Calculated properties

Formula  Symmetry  Method  Shear modulus [GPa]  Young's modulus [GPa]  experimental value
AlFeRe$_4$B$_2$  P$\bar{6}$m2  r2SCAN meta-GGA  134  345  -
MnCa$_3$Ge$_4$As$_2$  P$\bar{3}$m1  r2SCAN meta-GGA  31  78  -
Sc2MoGa  Fm-3m  r2SCAN meta-GGA  47  123  -
CuSe$_2$  P1  r²SCAN+rVV10  19  50  -
GaPt$_4$Co$_4$  I4/mmm  r2SCAN meta-GGA  64  174  -
SnNi$_9$  Cmmm  r2SCAN meta-GGA  88  230  -
S  P3$_1$21  r²SCAN+D4  8  21  S (Fddd): Young's modulus 19.5 GPa; S (amorphous, glassy): shear modulus 2.1 GPa (273 K)
Be$_8$Ni$_4$Sc  I4/mmm  r2SCAN meta-GGA  95  233  -
GaMn$_2$NbC$_2$  P6$_3$/mmc  r2SCAN meta-GGA  112  277  -
CoFe$_7$Zr$_4$  P$\bar{3}$m1  r2SCAN meta-GGA  76  192  -
SnCdSb$_2$  P3m1  r²SCAN+rVV10  13  35  -
GaMn$_8$Ti$_7$  Pm$\bar{3}$m  r2SCAN meta-GGA  59  135  -
NbLi$_5$P$_3$  Imm2  r2SCAN meta-GGA  34  83  -
Ir$_3$TiO$_8$  Immm  r2SCAN meta-GGA  99.4  267  -
P$_4$S$_{10}$  Cc  r²SCAN+D4  3  8  -
β-Mg$_2$Si  -  r2SCAN meta-GGA  51  119  shear modulus 47.6 GPa (single crystal, isotropic average of measured single-crystal elastic constants), Young's modulus 110 GPa (resonant ultrasound)
MnSrN$_2$  I$\bar{4}$2d  r2SCAN meta-GGA  40  108  -
Nb$_2$CoN$_3$  P$\bar{6}$2m  r2SCAN meta-GGA  124  323  -
Mn9Te2Cl16  Pnnm  r²SCAN+rVV10  21  55  -
Mn$_2$Zn$_6$As$_2$Te$_5$  I$\bar{4}$m2  r²SCAN+rVV10  27  71  -
SrCoN  P42/mmc  r2SCAN meta-GGA  51  131  -
BeMn2F6  I41/acd  r²SCAN+U  34  92  -
Ir$_2$SnBa$_4$O$_{12}$  R$\bar{3}$m  r2SCAN meta-GGA  61  155  -
PtFeSi$_2$  P2$_1$/c  r2SCAN meta-GGA  108  270  -